First-principles data

Q: What does r2SCAN+D3(BJ) give for skippenite (Bi₂Se₂Te) (No. 166)?
A: The volume is 30.8 Å³/atom.
As measured, it has a volume of 29.43 Å³/atom (diffraction).